{"formula": "MoTaAlC", "sg": "P63mc", "xc": "r²SCAN+SOC", "volume [Å³ per atom]": 13.8}
{"formula": "zinc carbodiimide (ZnCN₂)", "sg": "I4̄2d, #122", "case": "at 2 GPa", "xc": "r²SCAN+D4", "volume [Å³ per atom]": 12.4, "expt.": "ZnCN2 (I-42d) at ambient pressure: volume 13.16 Å³/atom (293 K, diffraction)"}
{"formula": "WMo₂Cr", "sg": "F4̄3m, #216", "case": "-2.25% biaxial strain in the (001) plane", "xc": "LAK", "volume [Å³ per atom]": 14.7}
{"formula": "CdGaAlSTeSe2", "sg": "P1", "xc": "PET-MAD-S 1.6+D3(BJ) (machine-learned potential)", "volume [Å³ per atom]": 26.4}
{"formula": "CsRb₂Au₃Bi₂", "sg": "R3̄m, #166", "xc": "DFT (PBEsol)", "volume [Å³ per atom]": 33.6}
{"formula": "InGaAlP₂As", "sg": "Cm, #8", "xc": "SevenNet-l3i5+D3(BJ) (machine-learned potential)", "volume [Å³ per atom]": 22.6}
{"formula": "La₂TiInO₆", "sg": "R3̄, #148", "xc": "DFT (r2SCAN)", "volume [Å³ per atom]": 13.2}
{"formula": "Ca2LaNbO6", "sg": "R3", "case": "+2% biaxial strain in the (0001) plane", "xc": "r²SCAN+rVV10", "volume [Å³ per atom]": 14.5}
{"formula": "CsGaSe₂", "sg": "C2, #5", "xc": "PET-OMAD-S (machine-learned potential)", "volume [Å³ per atom]": 37.1}
{"formula": "defect chalcopyrite cadmium aluminum sulfide", "sg": "I4̄, #82", "xc": "DFT (PBEsol)", "volume [Å³ per atom]": 22.1, "expt.": "volume 22.82 Å³/atom (diffraction)"}
{"formula": "L12 FePt₃", "sg": "Pm3̄m, #221", "case": "+0.8% biaxial strain in the (001) plane", "xc": "hybrid DFT (HSE06)", "remark": "not the ground state", "volume [Å³ per atom]": 14.8, "expt.": "unstrained FePt3 (Pm-3m): volume 14.42 Å³/atom (diffraction)"}
{"formula": "Sr₂In₂O₅", "sg": "P4/mmm, #123", "xc": "AM05", "volume [Å³ per atom]": 15.5, "expt.": "Sr2In2O5 (Ima2): volume 15.46 Å³/atom (diffraction)"}